Computed values

[DFT-r2SCAN] Ca3Se2Te (P-3m1): volume per atom = 28.3 Å^3/atom
[PET-MAD-S 1.6 (machine-learned potential)] hafnon (hafnium(IV) silicate), -3% uniaxial strain along [110]: volume per atom = 10.7 Å^3/atom; vs observed: unstrained HfSiO4 (I41/amd): volume 10.73 Å³/atom (diffraction)
[SevenNet-l3i5 (machine-learned potential)] Al₄S₇Sr (C2/c, #15): volume per atom = 24.8 Å^3/atom
[OFR2] RhPdO2 (R-3m), -3% uniaxial strain along [11-20]: volume per atom = 11.8 Å^3/atom